Calculated properties

B2CoFe [Amm2], biaxial ε∥ = +3%, (100) plane by optB86b-vdW → magnetization M 0.23 Bohr magnetons per atom
MnNi2Al4 [R-3m], on the lattice of MnPt2Al4 by r²SCAN+rVV10 → magnetization M 0.52 Bohr magnetons per atom
RuTi6W5 [Immm] by DFT-r2SCAN → cell volume per atom 15.7 Å^3/atom
Y2MnPt4As3 [P-4m2] by DFT-HSE06 → average DOS within approximately ±0.2 eV of the Fermi level 0.301 states/eV per atom, spin polarization P close to the Fermi level 8.25 %, largest on-site spin moment 4.285 μB
Nb2O8TiW [Cm] by PET-OMat-S (machine-learned potential) → minimum optical phonon frequency ω_min at the Γ point (imaginary modes negative) 102.5 cm⁻¹
GaIn7N5Sb3 [R3m] by DFT-PBEsol → ΔHf 0.15 eV/atom
AuS [Fm-3m] by HSE06+D3(BJ) → theoretical energy band gap 0.00 eV
AlMgNO [Pmc21] by LAK → direction-averaged hole mass mh (harmonic mean) 1.514 m_0
C8H6N2O2Te4 [P-1], biaxial ε∥ = -3%, (010) plane by rVV10 → cell volume per atom 14.0 Å^3/atom
MoS4Se2Sn2 [C2/m], biaxial ε∥ = -2%, (001) plane by r²SCAN+rVV10 → magnetization M 0.22 Bohr magnetons per atom
Ag2Cl6Te [R-3], biaxial ε∥ = -0.5%, (11-20) plane by r²SCAN+D3(BJ) → lattice parameter a 6.737 Å, c 16.96 Å, crystallographic density Dx 4.135 g/cm3, mean NN distance 2.578 Å, minimum distance from Cl to its nearest neighbors 2.558 Å, out-of-plane strain ε⊥ for the (11-20) orientation 0.446 %
Ti5V [Amm2] by DFT-PBEsol → theoretical energy band gap 0.00 eV
BaNiP4Pd [I-4m2] by DFT-r2SCAN → ΔHf -0.74 eV/atom
Fe2Ni2PdPt2 [C2/m] by DFT-PBEsol → ΔHf -0.11 eV/atom
PtAl5 [P-3m1] by DFT-r2SCAN → cell volume per atom 15.7 Å^3/atom
Ge8Pd3Pt3 [Pm], ordered Pm structure with 50% unlike-atom pairs by PET-OMat-S (machine-learned potential) → ΔHf -0.35 eV/atom
α-MoNiO4 [C2/m], biaxial ε∥ = +1.6%, (001) plane by DFT-r2SCAN → largest on-site spin moment 1.669 μB, strain energy per atom 3.859 meV per atom, mean in-plane stress (negative in compression) 3.106 GPa; vs observed: unstrained MoNiO4 (C2/m): ordered moment 1.45 μB (for Ni, 1.5 K, neutron powder diffraction)
SeTeZr [P21/m], 4 GPa by HSE06+D3(BJ) → theoretical energy band gap 0.00 eV
MgOSc2Ti [P4/mmm] by DFT-PBEsol → average DOS within approximately ±0.2 eV of the Fermi level 0.696 states/eV per atom
CsLaZnF6 [P312] by PBEsol+U → electron effective mass 0.62 m_0
H8SiSr2 [C2/m] by DFT-r2SCAN → theoretical minimum vertical band gap 3.190 eV
V8Hg [I4/mmm] by PET-MAD-S 1.6 (machine-learned potential) (remark: without LO-TO splitting) → ω_max(Γ) 303 cm⁻¹
Mg2CrTaN4 [P2/m], +1.5% uniaxial strain along [100] by DFT-r2SCAN → cell volume per atom 10.1 Å^3/atom
Pb3Be3S2Se4 [Cm], +1.5% uniaxial strain along [010] by DFT-r2SCAN → strong-absorption onset (α = 10 μm⁻¹) 2.413 eV, reflectivity R(λ = 589 nm) 28.84 %, refractive index at a wavelength of 589 nm 3.288, k at 589 nm 0.306, refractive index at a wavelength of 193 nm 1.783, k at 193 nm 1.914
MoRu6 [C2/m] by PBEsol+DMFT → theoretical energy band gap 0.00 eV
AlO8Ta2Y [I-4] by TPSS → electron effective mass 1.31 m_0
MgPd5Zn2 [I4/mmm] by PET-MAD-S 1.6 (machine-learned potential) → G_VRH 45.97 GPa, VRH Young's modulus 123.1 GPa, elastic stiffness coefficient c11 188.5 GPa, elastic stiffness coefficient c12 76.20 GPa, elastic stiffness coefficient c13 118.6 GPa, elastic stiffness coefficient c33 146.8 GPa
C3H9ClSi [P21/m], +5.4% shear strain between [001] and [010] by HSE06+D3 → electron effective mass 0.55 m_0
Hf2Se10Sn2Zr [P-3m1], biaxial ε∥ = +1%, (0001) plane by HSE06+D3 → out-of-plane strain ε⊥ for the (0001) orientation -0.564 %
Fe2CoNi [P4/mmm], -4.5% biaxial strain in the (110) plane, other dimensions held by EAM (force field) (remark: doubtful: it relaxed to a cell whose proportions differ from the given one's by over 8%) → strain energy per atom 62.69 meV per atom, mean in-plane stress (negative in compression) -22.10 GPa
AgCu3S4Se2Sn2 [P1] by DFT-r2SCAN → cell volume per atom 22.1 Å^3/atom
As2AuU [P4/nmm] by PET-OMat-S (machine-learned potential) (remark: without LO-TO splitting) → ω_max(Γ) 182 cm⁻¹